{"compound": "tetragonal Cd8SnSiGe2", "space_group": "I4/mmm, no. 139", "method": "r²SCAN", "theoretical band gap [eV]": 0.0}
{"compound": "monoclinic Hf4ZrW3C8", "space_group": "Cm, no. 8", "method": "SevenNet-0 (machine-learned potential)", "shear modulus (Hill average) [GPa]": 98.25, "Young's modulus (Hill average) [GPa]": 262.9, "Poisson's ratio (Hill average)": 0.338, "longitudinal speed of sound in a polycrystal [km/s]": 5.595, "transverse speed of sound in a polycrystal [km/s]": 2.770, "elastic Debye temperature [K]": 406.9}
{"compound": "hexagonal NbReTe4", "space_group": "P-6m2, no. 187", "method": "rev-vdW-DF2", "volume [Å³/atom]": 26}
{"compound": "rhombohedral GeSc2Te4", "space_group": "R-3m, no. 166", "method": "LDA (VWN)", "mean electron effective mass [m_e]": 1.15}
{"compound": "rhombohedral SnSi5C6", "space_group": "R3, no. 146", "system": "-1.5% uniaxial deformation along [1-100]", "method": "PBE", "theoretical smallest direct gap [eV]": 2.513}
{"compound": "hexagonal Ti2Nb3N5", "space_group": "P-6m2, no. 187", "method": "PBE", "volume [Å³/atom]": 11}
{"compound": "Ge3Si3N8", "space_group": "C2", "method": "PBE", "remark": "doubtful", "hole mass (harmonic mean over directions) [m_e]": 1.374}
{"compound": "monoclinic Hf5N5O2", "space_group": "C2/m, no. 12", "system": "(001) in-plane biaxial strain of +1.6%, no out-of-plane cell relaxation", "method": "PBE", "mean distance to the nearest neighbour [Å]": 2.192, "shortest distance from Hf to its first shell of neighbours [Å]": 2.126, "longest distance from Hf to its first shell of neighbours [Å]": 2.384}
{"compound": "rhombohedral CO2 (carbon dioxide)", "space_group": "R32, no. 155", "method": "PBE", "remark": "without LO-TO splitting", "highest zone-center phonon frequency [cm-1]": 1197, "experimental value": "CO2 (alpha-CO2 (cubic), Pa-3): highest zone-centre phonon 2344 cm⁻¹ (film, 65 K, infrared transmission spectroscopy)"}
{"compound": "ZnIn2Se4", "space_group": "Aem2", "method": "SCAN", "remark": "doubtful: it includes the strain energy of another functional's geometry", "formation energy [eV/atom]": -0.7}
{"compound": "cubic BaTiO3", "space_group": "Pm-3m", "method": "PBE", "mean electron effective mass [m_e]": 0.61, "experimental value": "BaTiO3 (P4mm): electron mass 6.5 m_e (n-type)"}
{"compound": "trigonal Ga5AlPAs5", "space_group": "P3m1, no. 156", "system": "+1.5% [1-100] uniaxial strain, lateral dimensions fixed", "method": "HSE06@PBE", "theoretical band gap [eV]": 1.1}
{"compound": "NaCl-type lanthanum monoxide", "method": "PBEsol", "elastic constant C44 [GPa]": 53.25, "Poisson's ratio (Hill average)": 0.286, "longitudinal speed of sound in a polycrystal [km/s]": 5.498, "transverse speed of sound in a polycrystal [km/s]": 3.012, "elastic Debye temperature [K]": 392.1, "experimental value": "Debye temperature 305 K (polycrystal, calorimetric, normal-state heat capacity)"}
{"compound": "hexagonal Sn (elemental tin)", "space_group": "P6_3/mmc, no. 194", "method": "rSCAN", "volume [Å³/atom]": 35, "experimental value": "Sn (I41/amd): volume 27.06 Å³/atom (298 K, diffraction)"}
{"compound": "rhombohedral MnFe2Co", "space_group": "R-3m, no. 166", "system": "+2% [11-20] uniaxial strain, lateral dimensions fixed", "method": "MACE-MPA-0 (machine-learned potential)", "energy relative to the unstrained cell [meV/atom]": 3.416, "uniaxial stress, positive in tension [GPa]": 4.697}
{"compound": "Rb2NiF6", "space_group": "Fm-3m", "system": "+2% biaxial strain in the (001) plane", "method": "HSE06", "theoretical band gap [eV]": 4.4}